DFT results

Q: What does r2SCAN+U give for Ag2CuMnO4 [C2/m, no. 12] (temperature: 300, grain: 20) (remark: without scattering by spins)?
A: The lattice thermal conductivity in its best direction at 300 K by the Boltzmann equation in r2SCAN+U is 23.14 W/(m K), the mean lattice thermal conductivity with one isotope of each element at 300 K by the Boltzmann equation in r2SCAN+U is 17.33 W/(m K), the lattice thermal conductivity along a at 300 K by the Boltzmann equation in r2SCAN+U is 19.40 W/(m K), the lattice thermal conductivity along b at 300 K by the Boltzmann equation in r2SCAN+U is 23.14 W/(m K) and the lattice thermal conductivity along c at 300 K by the Boltzmann equation in r2SCAN+U is 8.14 W/(m K).

Q: What does a photodiode's simulation (drift-diffusion, with HSE06's gap and AMSET on r2SCAN's bands) give for B1 MgO?
A: The bandwidth-efficiency product is 0.00 GHz and the quantum efficiency at 355 nm is 0.00 %.

Q: What does r2SCAN, harmonic give for MgSn2O5 [Cmcm, no. 63]?
A: The lowest optical phonon at Γ (negative if imaginary) by r2SCAN is 88 cm⁻¹, the highest phonon at Γ without the LO shift by r2SCAN is 754 cm⁻¹, the lowest phonon among the waves that double the cell (negative if imaginary) by r2SCAN is 57 cm⁻¹, the most imaginary phonon (negative, or 0 if there is none) by r2SCAN is 0 cm⁻¹, the top of the phonon spectrum by r2SCAN is 767 cm⁻¹ and the mean phonon frequency by r2SCAN is 376 cm⁻¹.

Q: What does DFT (r2SCAN) give for MgAuIn [F-43m, no. 216]?
A: The shear modulus is 23 GPa and the Young's modulus is 63 GPa.

Task: estimate the evGW0 result for perovskite BiRhO3.
Answer: calculated band gap 1.39 eV
Experiment gives it a band gap of 1.3 eV (powder, diffuse reflectance).

Q: What does DFT (r2SCAN) give for filled skutterudite NaFe4Sb12 (wavelength: 633, thickness: 10)?
A: The least plasma energy over polarisations is 1.64 eV, the ratio of the second-greatest to the greatest of the three principal plasma energies is 1, the reflectance at 633 nm is 57 %, the plasmonic quality −ε1/ε2 at 633 nm is 0.00, the lightness L* is 80 and the redness a* is -1.

Q: What does DFT (r2SCAN) give for S [P3_221, no. 154]?
A: The electronic permittivity by r2SCAN is 5.50.

Q: What does Boltzmann equation in r2SCAN give for GeTeO5 [P2_1, no. 4]?
A: The share of the lattice thermal conductivity that is tunnelling between modes at 300 K by the Boltzmann equation in r2SCAN is 5.55 %, the ratio of the best direction's lattice thermal conductivity to the worst's at 300 K by the Boltzmann equation in r2SCAN is 2.60, the lattice thermal conductivity in its worst direction at 300 K by the Boltzmann equation in r2SCAN is 2.57 W/(m K), the mean width of the phonons, as a share of their frequency, at 300 K by the Boltzmann equation in r2SCAN is 1.72 % and the mean lattice thermal conductivity in r2SCAN at 300 K is 4.31 W/(m K).

Task: estimate the HSE06+D3 result for chalcopyrite CdGeAs2.
Answer: calculated band gap 0.70 eV
Experiment gives CdGeAs2 (I-42d) a band gap of 0.57 eV.

Task: estimate the r2SCAN+rVV10 result for Mg2ZnP2 [P3m1, no. 156].
Answer: shear modulus 37 GPa and Young's modulus 94 GPa

Q: What does r2SCAN+rVV10 give for HgGa4As4Se [Imm2]?
A: The net moment is 0.00 μB/atom.

Task: estimate the isotropic Eliashberg theory in r2SCAN result for VB3 [C2/m, no. 12].
Answer: superconducting temperature by isotropic Eliashberg theory in r2SCAN 0.0 K

Q: What does DFT (r2SCAN) give for La3Au3Sb4 [I-43d, no. 220]?
A: The energy of formation is -1.09 eV/atom.

Q: What does r2SCAN with spin-orbit coupling give for Y3Au4Zn2 [Imm2, no. 44]?
A: The mean spin splitting at the Fermi level in r2SCAN is 58 meV.

Q: What does DFT (r2SCAN) give for PbIr2O6 [P-31m, no. 162]?
A: The calculated band gap is 0.00 eV.

Task: estimate the DFT (r2SCAN) result for Fe13Co3 [P4/mmm, no. 123].
Answer: largest atomic moment 2.84 μB, magnetisation 2.52 T, size of the spin polarisation at Fermi level 47 % and lead of parallel spins over the best other order 195 meV per magnetic atom

Task: estimate the PBEsol, with HSE06's band energies result for ilmenite LiNbO3.
Answer: acoustic phonons' share of the holes' resistance, to the nearest 5% 5 %, momentum relaxation time of holes 10 fs, hole mobility along c, where the crystal is tetragonal, trigonal or hexagonal 6 cm²/(V s), hole mobility from full matrix elements, along the best axis 10 cm²/(V s), size of the Seebeck coefficient with 10¹⁸ holes per cm³, by that model 690 μV/K and holes' density-of-states mass on HSE06's bands 7.36 mₑ

Task: estimate the DFT (r2SCAN) result for WC-type ZrSe [P-6m2, no. 187].
Answer: density 7.02 g/cm³, energy above competing phases -141 meV/atom, cohesive energy 5.66 eV/atom and states at Fermi level 0.08 per eV per atom

Q: What does DFT (r2SCAN) give for Sr4Zn3Si5 [P-6m2, no. 187]?
A: The shear modulus is 38 GPa and the Young's modulus is 93 GPa.

Task: estimate the r2SCAN+rVV10 result for InAsSe [Pnma, no. 62].
Answer: volume 28.7 Å³/atom

Task: estimate the DFT (r2SCAN) result for chalcopyrite ZnSiAs2 [I-42d, no. 122].
Answer: lattice thermal conductivity along a at 300 K by the Boltzmann equation in r2SCAN 22.56 W/(m K), lattice thermal conductivity along b at 300 K by the Boltzmann equation in r2SCAN 22.56 W/(m K), lattice thermal conductivity along c at 300 K by the Boltzmann equation in r2SCAN 20.80 W/(m K), free path beyond which half of the heat is carried at 300 K by the Boltzmann equation in r2SCAN 254.0 nm, mean lattice thermal conductivity with one isotope of each element at 300 K by the Boltzmann equation in r2SCAN 22.85 W/(m K) and share of the heat-carrying phonons' scattering that is by four-phonon collisions at 300 K by the Boltzmann equation in r2SCAN 10.0 %
In the lab, ZnSiAs2 (I-42d) shows a thermal conductivity of 14 W/(m K) (298 K) and a thermal conductivity of 14 W/(m K) (300 K).

Task: estimate the DFT-PBEsol result for Ca3Ge2O7 [Cmc2_1, no. 36] (temperature: 300, grain: 20).
Answer: lattice thermal conductivity along c at 300 K by the Boltzmann equation in PBEsol 5.07 W/(m K)

Q: What does r2SCAN+DMFT at 600 K with a fixed double counting, paramagnetic, from the conductivity under 0.5 eV give for MnNi3Ga [C2/c]?
A: The plasma energy of the conductivity under 0.5 eV by DMFT is 4.31 eV.

Task: estimate the DFT (r2SCAN) result for AgCdGaS3 [Cm, no. 8].
Answer: density 4.68 g/cm³, energy above competing phases 29 meV/atom and cohesive energy 3.26 eV/atom